Ba3Sc2Cu2O5Se2 (I4/mmm): theory against experiment

Lattice constant c
- calculated, HSE: 27.91 Å
- measured: 27.713 Å (layered 32522 type, powder XRD)

Lattice constant a
- calculated, HSE: 4.172 Å
- measured: 4.182 Å (powder X-ray diffraction)
- measured: 4.181 Å (layered 32522 type, powder XRD)

Band gap
- calculated, WC: 1.85 eV
- calculated, r2SCAN+rVV10: 1.93 eV
- calculated, GGA-PBEsol: 1.54 eV
- calculated, HSE: 2.80 eV
- calculated, r²SCAN: 1.97 eV
- measured: 3.09 eV (powder, diffuse reflectance)